DFT results

| Crystal | Symmetry | Case | observed | Theory | Remark | Result |
|---|---|---|---|---|---|---|
| scandium gallium oxide ScGaO3 | R3c | on the lattice of InGaO3 | - | PET-OMAD-S (machine-learned potential) | - | G_VRH 65.65 GPa; VRH Young's modulus 170.9 GPa; elastic modulus C11 270.4 GPa; elastic modulus C12 128.8 GPa; elastic modulus C13 84.73 GPa; elastic modulus C33 190.0 GPa |
| A15 Mo3Pt | - | - | - | PBEsol | doubtful | density of electronic states g(E) within roughly 0.2 eV on either side of the Fermi level 0.907 states/eV per atom |
| AgBC | P63/mmc | - | - | PBEsol | - | mean atomic volume 10.0 Å^3/atom |
| C40 TaGe2 | - | - | a = 4.948 Å (CrSi2 type), density = 11.28 g/cm³ (CrSi2 type, pycnometric) | PBEsol | - | a 4.944 Å; unit cell dimension c 6.739 Å; crystal density 11.39 g/cc; mean NN distance 2.655 Å; min. Ge–1NN distance 2.649 Å; maximum first-shell bond length around germanium 2.877 Å |
| tin hafnium ruthenium oxide Sn2HfRuO6 | Fm-3m | - | - | SCAN | doubtful: the run may have ended in a false, metastable or unconverged electronic or spin state | total magnetic moment per atom 0.00 μB per atom |
| Fe2Pt3 | R-3m | spins alternating (11-20) planes | - | LDA | doubtful | mean atomic volume 13.2 Å^3/atom |
| Sr2BiNbO6 | I4/m | - | - | MACE-MPA-0 (machine-learned potential) | - | mean atomic volume 15.4 Å^3/atom |
| Tl2BiSbS4 | C2/m | - | - | PBEsol | - | a 14.63 Å; unit-cell edge length b 4.035 Å; unit cell dimension c 6.991 Å; crystal density 7.072 g/cc; mean NN distance 2.857 Å; β angle of the conventional unit cell 99.16 deg |
| Fe4Co2PtNi | Amm2 | -2.4% uniaxial strain along [100] | - | PBEsol | - | maximum first-shell bond length around cobalt 2.887 Å; ⟨ε_⊥⟩ 0.820 % |
| platinum silicide Pt2Si | I4/mmm | +1.2% biaxial strain in the (110) plane | unstrained Pt2Si (I4/mmm): volume = 15.49 Å³/atom (diffraction) | vdW-DF | - | mean atomic volume 16.9 Å^3/atom |
| MoS2 | - | sheet | - | HSE06 | - | calculated bandgap energy 2.42 eV |
| gallium aluminum nitride GaAlN2 | P3m1 | -1% biaxial strain in the (0001) plane | - | GW (G0W0@PBE) | - | calculated minimum vertical band gap 3.940 eV |
| silver cadmium nickel selenide Ag3CdNiSe4 | P-43m | +1% uniaxial strain along [001], other dimensions held | - | LDA | - | density of electronic states g(E) within roughly 0.2 eV on either side of the Fermi level 0.778 states/eV per atom; spin polarisation near the Fermi level 0.24 %; maximum local spin moment 0.595 μ_B |
| nickel indium antimonide Ni2InSb | Fm-3m | at 2 GPa | - | PBEsol | - | density of electronic states g(E) within roughly 0.2 eV on either side of the Fermi level 0.511 states/eV per atom; ⟨v_F⟩ 4.736 10⁵ m/s |
| Sn3Se2Te | P-3m1 | - | - | rSCAN | without LO-TO splitting | ω_max(Γ) 151 cm⁻¹ |
| Ga2CS | R3m | +1% uniaxial strain along [0001] | - | AM05 | - | ΔE vs. the undeformed cell 0.610 meV atom⁻¹; σ_uniaxial (tensile > 0) 1.135 GPa |
| BiFeTa2O8 | Cm | +2% uniaxial strain along [010] | - | PBEsol | - | maximum first-shell bond length around oxygen 2.442 Å; ⟨ε_⊥⟩ -0.570 % |
| GeF2 | P212121 | +1% biaxial strain in the (100) plane | - | rev-vdW-DF2 | - | maximum first-shell bond length around fluorine 1.921 Å; (100) out-of-plane strain -1.118 % |
| FeCoF4 | Cmmm | -0.8% uniaxial strain along [010] | - | vdW-DF-C09 | - | total magnetic moment per atom 0.25 μB per atom |
| AuCu3O2 | R-3m | - | - | MACE-MPA-0 (machine-learned potential) | - | G_VRH 4.54 GPa; VRH Young's modulus 13.40 GPa; elastic modulus C11 97.02 GPa; elastic modulus C12 82.33 GPa; elastic modulus C13 83.90 GPa; elastic modulus C33 107.1 GPa |
| Mg2HgSeTe2 | I-4m2 | - | - | PBEsol+D3(BJ) | - | mean atomic volume 30.0 Å^3/atom |
| lithium cadmium phosphide LiCdP | F-43m | on the lattice of LiZnP | - | r²SCAN+rVV10 | - | directional harmonic mean hole mass ⟨1/m_h*⟩⁻¹ 0.230 m₀ |
| Mn3Fe4Ni intermetallic | C2/m | - | - | MEAM (force field) | - | bulk modulus 160 GPa |
| Ti4Cr2AlSn | R-3m | - | - | r²SCAN | doubtful: it includes the strain energy of another functional's geometry | heat of formation -0.14 eV per atom |